Cd$_5$Cl$_{12}$Mn (No. 12) was studied in r2SCAN+U+rVV10, where its magnetization M equals 0.28 μ_B/atom.
Th2CoSi2 (C2/m) was studied in DFT (r2SCAN), where its magnetization M equals 0.00 μ_B/atom.
As$_2$CuKMn (No. 119) was studied in DFT (r2SCAN), where its magnetization M equals 0.60 μ_B/atom.
Ni$_5$O$_{12}$Te$_2$ (No. 5) was studied in r2SCAN+U, where its magnetization M equals 0.00 μ_B/atom.
Within DFT (r2SCAN), Al$_2$Ti$_3$W (No. 123) is found to have a magnetization M of 0.00 μ_B/atom.
Ca$_3$N$_6$Th$_2$U (No. 12) was studied in DFT (r2SCAN), where its magnetization M equals 0.00 μ_B/atom.
Within DFT (r2SCAN), BiCaO$_6$Ru (No. 163) is found to have a magnetization M of 0.00 μ_B/atom.
CdMn$_2$O$_4$ (No. 141) was studied in r2SCAN+U, where its magnetization M equals 0.00 μ_B/atom.
Within DFT (r2SCAN), FeRu$_5$Sc$_2$Si$_2$ (No. 127) is found to have a magnetization M of 0.00 μ_B/atom.
Within r2SCAN+rVV10, Br$_8$Ga$_2$In (No. 12) is found to have a magnetization M of 0.00 μ_B/atom.
Within DFT (r2SCAN), AlCrPt$_2$ (No. 139) is found to have a magnetization M of 0.00 μ_B/atom.
Within r2SCAN+U, BaFeO$_3$ (No. 63) is found to have a magnetization M of 0.00 μ_B/atom. Measurements on BaFeO3 (cubic perovskite, Pm-3m) find a saturation moment per atom of 0.7 μB (powder, in a saturating field, magnetisation).
Within DFT (r2SCAN), Ag$_3$F$_8$Hf (No. 221) is found to have a magnetization M of 0.08 μ_B/atom.
Within r2SCAN+U+rVV10, I$_6$KMnSb (No. 149) is found to have a magnetization M of 0.00 μ_B/atom.
CuLa$_3$Zn$_2$ (No. 65) was studied in DFT (r2SCAN), where its magnetization M equals 0.00 μ_B/atom.
Within DFT (r2SCAN), Fe$_2$GaRu (No. 216) is found to have a magnetization M of 1.50 μ_B/atom.
TiMnAl2 (P4/mmm) was studied in DFT (r2SCAN), where its magnetization M equals 0.73 μ_B/atom.
Cr$_4$MgS$_8$ (No. 166) was studied in DFT (r2SCAN), where its magnetization M equals 0.77 μ_B/atom.
Within DFT (r2SCAN), Gd$_3$Ge$_{13}$Os$_4$ (No. 223) is found to have a magnetization M of 0.00 μ_B/atom.
Within DFT (r2SCAN), GaSb$_5$Ti$_{10}$ (No. 97) is found to have a magnetization M of 0.05 μ_B/atom.
Within DFT (r2SCAN), Sc7Fe2Se2 (Imm2) is found to have a magnetization M of 0.00 μ_B/atom.
C$_{11}$H$_9$CeN$_2$O$_7$ (No. 2) was studied in r2SCAN+rVV10, where its magnetization M equals 0.03 μ_B/atom.
AsLi2NPu (I4/mcm) was studied in DFT (r2SCAN), where its magnetization M equals 0.00 μ_B/atom.
Within r2SCAN+U+rVV10, Cl$_6$CrIn$_2$Tl (No. 14) is found to have a magnetization M of 0.30 μ_B/atom.
CsF$_6$KNp (No. 163) was studied in r2SCAN+U, where its magnetization M equals 0.33 μ_B/atom.
Cl$_4$FeLiNa (No. 74) was studied in r2SCAN+U, where its magnetization M equals 0.00 μ_B/atom.
Cl$_9$Cs$_3$Pu$_2$Sr (No. 164) was studied in r2SCAN+rVV10, where its magnetization M equals 0.80 μ_B/atom.
Sr3Ni2O6 (I4/mmm) was studied in r2SCAN+U, where its magnetization M equals 0.00 μ_B/atom.
Within DFT (r2SCAN), GaNi$_6$Pt$_5$ (No. 71) is found to have a magnetization M of 0.51 μ_B/atom.
CeLa$_2$N$_4$Np (No. 10) was studied in DFT (r2SCAN), where its magnetization M equals 0.00 μ_B/atom.
Fe$_2$PS$_3$ (No. 6) was studied in DFT (r2SCAN), where its magnetization M equals 0.00 μ_B/atom.
Within DFT (r2SCAN), CoScZnZr (No. 99) is found to have a magnetization M of 0.00 μ_B/atom.